First-principles data

At the DFT-LDA level, the (10-10) surface of YSc2Pd4In (space group R-3m) (5.4 Å film) shows a calculated band gap of 0.00 eV.
At the r2SCAN+SOC level, a neutral vacant hafnium site (VHf) (site 3 of 3) in C2Hf5N4Ti (space group P-3m1) (36-atom host supercell, chemical potentials taken from the elemental phases) (remark: doubtful: it includes the strain energy of another functional's geometry) shows a defect formation energy of 1.68 eV.
At the PBEsol+D3(BJ) level, the dicopper tin trisulfide (100) surface (space group Cmc21) (11.4 Å slab) shows a calculated band gap of 0.26 eV.
At the LAK level, substitutional sodium on the cesium site (NaCs) in potassium cesium antimonide (space group Fm-3m) (substitution level 1/8) (remark: doubtful: it includes the strain energy of another functional's geometry) shows a substitution energy of 0.62 eV.
At the PBEsol+DMFT level, BaF8Sn2V (space group P-1) shows a largest lasting moment of a d shell in the paramagnet of 2.970 μB and a largest instantaneous moment of a d shell of 3.005 μB.
According to r2SCAN+SOC, the PrTe2Tl (11-20) surface (space group R-3m) (4.5 Å slab) has an electron affinity of 4.35 eV.
At the N12 level, ordered Mg0.5Hg0.5Se (space group Cm) shows a volume of 27.5 Å³/atom.
According to mBEEF, Ag substituting for Ni (site 1 of 5) in NbCrNi14 (space group P4/mmm) (1 in 28) has a density of states within about 0.4 eV of the Fermi level of 0.830 states/eV per atom, a spin polarisation near the Fermi level of -28.12 %, a net spin moment of the cell of 14.84 μB and a largest spin moment on one atom of 2.461 μB.
According to r2SCAN+rVV10, the (110) surface of Lu2Zr2O7 (space group C2/m) (16.3 Å film) has an ionization energy of 6.79 eV.
According to r2SCAN+D3(BJ), a two-dimensional structure of ISi2Te2 (space group P-1) (4L) has an ionization energy of 5.01 eV.
According to DFT (PBEsol), the (11-20) surface of CrTiSiN (space group R3m) (5.8 Å film) has a surface energy of 2.02 J/m2.
According to DFT (PBEsol), substitutional silver on the gold site (AgAu) (6-fold site) in Au5Ba2Pt5 (space group Pmmm) (substitution level 1/10) has a substitution energy of 0.26 eV.
At the MS0 level, the BiIn2Sr (001) surface (space group Pmmn) (15.2 Å slab) shows a density of states within about 0.2 eV of the Fermi level of 0.388 states/eV per atom.
According to r2SCAN+D3(BJ)-ATM, palladium tetrafluoride (space group Cmce) has a density of states within about 0.2 eV of the Fermi level of 0.431 states/eV per atom.
At the HSE06 hybrid DFT level, the Ge2Pt2Zn (11-20) surface (space group P-3m1) (8.6 Å slab) (remark: doubtful: it includes the strain energy of another functional's geometry) shows a surface energy of 0.75 J/m2.
According to AM05, AuCa4Cd3Zn8 (space group Cm) (remark: doubtful: it includes the strain energy of another functional's geometry) has an energy of formation of -0.22 eV/atom.
At the Hartree-Fock level, perovskite sodium uranate(V) shows a largest spin moment on one atom of 0.894 μB. In the lab, it shows an ordered moment of 0.2 μB (for U, roughly, at a low temperature, by neutron diffraction, on a powder).
According to r2SCAN meta-GGA, ordered Sr0.5Ca2.5Mg2 (space group P4/mmm) has a density of states within about 0.2 eV of the Fermi level of 0.933 states/eV per atom.
According to AM05, neutral manganese on the chromium site (MnCr) (next to 4 Cr and 4 Mn) in Cr2MnTi (space group F-43m) (32-atom host supercell, chemical potentials taken from the elemental phases) (remark: doubtful: it includes the strain energy of another functional's geometry) has a defect formation energy of -0.06 eV.
According to HSE06 hybrid DFT, the (110) surface of Ti5Mo3 (space group P4/mmm) (9.0 Å film) has a density of states within about 0.2 eV of the Fermi level of 0.904 states/eV per atom.
According to HSE06 hybrid DFT, the (10-10) surface of TaAu5 (space group P-62m) (8.5 Å film) (remark: doubtful: it includes the strain energy of another functional's geometry) has a surface energy of 1.39 J/m2.
According to DFT (PBEsol), AcBr2I (space group Cmcm) has an energy of formation of -2.11 eV/atom.
According to DFT (PBEsol), Ca4MgIn3 (space group R-3m) has a density of states within about 0.4 eV of the Fermi level of 0.509 states/eV per atom.
At the r2SCAN50 level, In3GaAl4SbAs7 (space group Pm) shows a calculated band gap of 2.97 eV.
At the DFT (PBEsol) level, substitutional iridium on the magnesium site (IrMg) in Mg2N3P (space group Cmc21) (substitution level 1/12) shows a net spin moment of the cell of 1 μB and a largest spin moment on one atom of 0.452 μB.
At the HSE06 hybrid DFT level, substitutional lutetium on the platinum site (LuPt) in fluorite-type platinum dialuminide (substitution level 1/16) shows a substitution energy of 3.27 eV.
According to HSE06 hybrid DFT, substitutional fluorine on the oxygen site (FO) (3-fold site) in GeNiO4Zn (space group Cmcm) (12.5% F doping) (remark: not the ground state) has a calculated widest gap near the Fermi level of 0.957 eV, a calculated gap between filled and empty levels of 0.466 eV, a net spin moment of the cell of 3 μB and a largest spin moment on one atom of 1.759 μB.
At the r2SCAN meta-GGA level, Cl substituting for N (site 2 of 2) in Nb4Cr4CN3 (space group Amm2) (1 in 6) shows a density of states within about 0.4 eV of the Fermi level of 0.395 states/eV per atom.
According to HSE06 hybrid DFT, the ordered In0.6Al0.4Sb (100) surface (space group Imm2) (9.0 Å slab) has an ionization energy of 5.08 eV.
According to r2SCAN+D3(BJ)-ATM, a neutral Sr vacancy (17-fold site) in Sr3Ag8In3 (space group C2/m) (28-atom cell, from the pure elements) (remark: doubtful: it includes the strain energy of another functional's geometry) has a defect formation energy of 3.04 eV.
At the DFT (PBEsol) level, Au3Pd4Ti4 (space group I4/mmm) shows a lowest optical phonon at the zone centre (negative if imaginary) of 49.41 cm⁻¹.
According to MS0, substitutional sodium on the platinum site (NaPt) in LT-GePtTi (substitution level 1/8) has a net spin moment of the cell of 1 μB and a largest spin moment on one atom of 0.190 μB.